DFT results

[PBEsol] Zr4CAs4 (I4/mmm), P = 2 GPa: lattice parameter a = 4.617 angstrom, cell parameter along the c axis = 21.27 angstrom, mass per unit volume = 4.957 g/cm³, mean NN distance = 2.485 angstrom, shortest As–X distance (X in the first shell) = 2.570 angstrom, longest As–neighbour distance in the first coordination sphere = 2.812 angstrom
[optB86b-vdW] HfTiS2Se2, two-dimensional structure: electron affinity (EA) = 5.59 eV
[HSE06+D3(BJ)] ordered In0.5Ga0.5N (P3m1): calculated minimum direct band gap = 1.310 eV [lab value: In0.5Ga0.5N (alloy, wurtzite, P63mc): band gap = 1.75 eV (film, 295 K, optical absorption)]
[PBE] Ni3Pt (R-3m): net magnetic moment μ = 0.58 μB per atom [lab value: Ni0.75Pt0.25 (alloy): saturation moment per atom = 0.44 μB]
[LDA] Ga2PAs (P3m1): V/N = 20.8 A^3/atom
[LDA] AgScF4 (P4/mmm): calculated minimum direct band gap = 2.173 eV
[rVV10] PdSeS (P21/c), -1% uniaxial strain along [001] (remark: without LO-TO splitting): highest optical phonon frequency at Γ = 400 cm-1
[PBE] GeSiN2O (Cc), P = 6 GPa: longest Si–neighbour distance in the first coordination sphere = 1.734 angstrom, volume change = -6.557 %
[LDA] WSeTe (R3m): V/N = 21.6 A^3/atom
[PET-OMat-S (machine-learned potential)] ordered Al0.75Ga0.25N (Pm-3m), P = 4 GPa (remark: without LO-TO splitting): highest optical phonon frequency at Γ = 672 cm-1
[SevenNet-l3i5 (machine-learned potential)] KLuIrO4 (I4mm): ΔHf = -1.74 eV/atom
[PBEsol] chalcopyrite BeSiN2 (I-42d), +1.6% uniaxial strain along [001]: lattice parameter a = 4.032 angstrom, cell parameter along the c axis = 8.260 angstrom, mass per unit volume = 3.220 g/cm³, mean NN distance = 1.756 angstrom, shortest Be–X distance (X in the first shell) = 1.769 angstrom, longest Be–neighbour distance in the first coordination sphere = 1.769 angstrom [lab value: unstrained BeSiN2 (wurtzite, P63mc): density = 3.24 g/cm³ (X-ray density)]
[PBEsol+SOC] TiSi (Cmmm): density of electronic states g(E) within roughly 0.2 eV on either side of the Fermi level = 0.536 states/eV per atom
[SevenNet-0 (machine-learned potential)] Sr2ZrTiO6 (I4/m): relative energy E_rel (reference: P4/mmm structure) = -35.03 meV per atom
[PET-OMat-S (machine-learned potential)] Ge3SSeTe (P3m1): V/N = 24.4 A^3/atom
[AM05] SnSi5Ge6 (C2), +1% strain applied along the [010] axis: harmonic mean of the directional hole effective masses = 0.117 m_e, strain energy = 0.688 meV per atom, uniaxial stress σ (positive in tension) = 1.001 GPa
[r²SCAN+D3(BJ)] ScNbSe2Te2 (P-6m2): mass per unit volume = 5.893 g/cm³, mean NN distance = 2.740 angstrom, lattice parameter a = 3.794 angstrom, cell parameter along the c axis = 12.46 angstrom, ⟨d⟩ from the Sc site to its 6 NNs = 2.665 angstrom
[PBE] ordered Zr0.75Ti0.25O2 (Amm2): V/N = 11.3 A^3/atom
[PBE+D3(BJ)] rocksalt GaAs (Fm-3m) (remark: without LO-TO splitting): highest optical phonon frequency at Γ = 130 cm-1 [lab value: GaAs (F-43m): highest zone-centre phonon = 269 cm⁻¹ (far-infrared ellipsometry)]
[PET-MAD-S 1.6 (machine-learned potential)] RuSbS (P21/c), +0.75% strain applied along the [010] axis: strain energy = 0.881 meV per atom, uniaxial stress σ (positive in tension) = 1.949 GPa
[PBE] CrMoC2 (P4/mmm): V/N = 9.7 A^3/atom
[PBE] ordered Ge0.5Si0.5O2 (P21): harmonic mean of the directional hole effective masses = 2.774 m_e
[PBEsol] olivine-type MgAl2S4, +2.25% equibiaxial strain in (010): V/N = 19.5 A^3/atom [lab value: unstrained MgAl2S4 (Pnma): volume = 19.10 Å³/atom (diffraction)]
[PET-OMat-S (machine-learned potential)] Co7Fe3 (P3m1): ΔHf = 0.05 eV/atom
[PBEsol] SnC (Pnnm): minimum optical phonon frequency ω_min at the Γ point (imaginary modes negative) = 79.82 cm-1
[r²SCAN+D3(BJ)] NaGaSeTe (R3m), lattice parameters set to InGaSeTe values: density of electronic states g(E) within roughly 0.2 eV on either side of the Fermi level = 0.636 states/eV per atom, Fermi-surface average of vF = 2.322 10⁵ m/s
[PBEsol] ordered CdS0.125Se0.875 (Pm): electron effective mass = 0.06 m_e
[vdW-DF-cx] ZrVN2 (R-3m): calculated Eg = 0.00 eV
[r²SCAN] ordered PbSe0.5Te0.5 (P4/mmm): mass per unit volume = 7.976 g/cm³, mean NN distance = 3.185 angstrom, lattice parameter a = 4.504 angstrom, cell parameter along the c axis = 6.372 angstrom, ⟨d⟩ from the Pb site to its 6 NNs = 3.185 angstrom
[PET-OMat-S (machine-learned potential)] In4Ga2SbAs5 (C2): ΔHf = -0.22 eV/atom
[LDA] InHgO (Cmme): calculated Eg = 0.00 eV
[r²SCAN] Ta4NbVN6 (P-6), at 5 GPa: density of electronic states g(E) within roughly 0.4 eV on either side of the Fermi level = 0.160 states/eV per atom